| crystal | space group | functional | remark | cell volume per atom [Å^3/atom] | experiment |
|---|---|---|---|---|---|
| W2S3Te | Cm, monoclinic | r2SCAN+D3(BJ) | - | 20 | - |
| LiScZrCoCu2Al3 | Pm, monoclinic | SG4 | - | 16 | - |
| ZrTi3Mn2 | P4/mmm, tetragonal | DFT (PBEsol) | - | 15 | - |
| Al2GaB3N6 | P31m, trigonal | r2SCAN meta-GGA | - | 8 | - |
| TaWMo4RuIr | Pmm2, orthorhombic | DFT (PBEsol) | - | 15 | - |
| PtNi8 | I4/mmm, tetragonal | DFT (PBEsol) | - | 11 | - |
| magnesium orthogermanate (Mg2GeO4) | Pbam, orthorhombic | MS-PBEl | - | 10 | Mg2GeO4 (Fd-3m): volume 10.01 Å³/atom (diffraction) |
| Cu2AlInS4 | C2 | PET-OMAD-S (machine-learned potential) | - | 19 | - |
| YTaN2O | Ima2, orthorhombic | DFT-LDA | - | 12 | - |
| AuAl | Pnma | DFT (PBEsol) | - | 17 | - |
| Cs2K2SnGeF12 | C2, monoclinic | HSE06 hybrid DFT | - | 22 | - |
| W2SiGe3 | Amm2, orthorhombic | DFT (PBEsol) | - | 15 | - |
| Ti4CrAlC2 | P-6m2, hexagonal | r2SCAN meta-GGA | - | 14 | - |
| LuScMn4C4 | F222 | MACE-MPA-0 (machine-learned potential) | - | 11 | - |
| MoTaAs3 | C2/m, monoclinic | MACE-MPA-0 (machine-learned potential) | - | 18 | - |
| PtCoAl3 | P21/m | PET-OMat-S (machine-learned potential) | - | 15 | - |
| Sc2Rh4ZnGe | C2/m | PET-OMat-S (machine-learned potential) | - | 15 | - |
| rubidium calcium trichloride (RbCaCl3) | R3c, rhombohedral | DFT (PBEsol) | - | 30 | - |
| AuInSb | F-43m | r2SCAN meta-GGA | - | 25 | - |
| Ga5PAs3Sb | Imm2, orthorhombic | SevenNet-0 (machine-learned potential) | - | 24 | - |
| Pd5S | P-1, triclinic | HSE06 hybrid DFT | - | 15 | - |
| RhPtAg | P2/m | DFT (PBEsol) | - | 15 | - |
| Ba3FeSb2O6 | P-3m1, trigonal | MACE-MPA-0 (machine-learned potential) | not the ground state | 19 | - |
| BaCa2ScTi2O9 | P-3m1, trigonal | rMS-RPBEl | - | 13 | - |
| Ti4CSb2 | I4/mmm | DFT (PBEsol) | - | 17 | - |
| Au3InSb2 | I4/mmm | MACE-MPA-0 (machine-learned potential) | - | 24 | - |
| YLu5Ru4Ni2 | I4/mmm | HISS | - | 18 | - |
| Ba3Au4 | Immm, orthorhombic | r2SCAN meta-GGA | - | 32 | - |
| Hf2Ni2Zn3 | C2/m, monoclinic | DFT (PBEsol) | - | 15 | - |
| IrBiTe | P2_13, cubic | r2SCAN meta-GGA | - | 24 | - |
| Ba2Sc2Cu2TeSe5 | Amm2 | r2SCAN meta-GGA | - | 25 | - |
| Sr4SnS5 | I4/m | r2SCAN meta-GGA | - | 27 | - |